Simulation summary

[HISS] CH4N2O [P-421m], at 3 GPa: computed minimum direct energy gap = 7.639 eV, hole effective mass mh* harmonically averaged over directions = 3.904 m₀ [experimental value: CH4N2O (P-421m) at ambient pressure: optical gap 6.18 eV (optical data)]
[GW (G₀W₀@HSE06)] orthorhombic BeZnSeTe [Pmm2], -2% equibiaxial strain in (010): computed minimum direct energy gap = 2.526 eV
[GFN1-xTB (tight binding)] rhombohedral B5AlN4P2 [R3], ε_biax = +1% in the (0001) plane, all other strains zero: hole effective mass mh* harmonically averaged over directions = 0.626 m₀, strain energy = 3.139 meV/atom, ⟨σ∥⟩ (tension positive) = 5.347 GPa
[LDA] rhombohedral CsLaS2 [R-3m], +1.6% equibiaxial strain in (11-20): hole effective mass mh* harmonically averaged over directions = 0.802 m₀